Benchmark for MgLu (Pm-3m)

### Volume
| source | value | notes |
|---|---|---|
| LDA | 23.63 Å³/atom | calculated |
| r2SCAN | 25.71 Å³/atom | calculated |
| vdW-DF-cx | 25.06 Å³/atom | calculated |
| PET-OMAD-S (machine-learned potential) | 24.58 Å³/atom | calculated |
| rev-vdW-DF2 | 25.13 Å³/atom | calculated |
| lab | 25.33 Å³/atom | diffraction |
| lab | 25.89 Å³/atom | diffraction |

### Lattice constant a
| source | value | notes |
|---|---|---|
| LDA | 3.615 Å | calculated |
| lab | 3.7 Å | diffraction |
| lab | 3.727 Å | CsCl type, 298 K |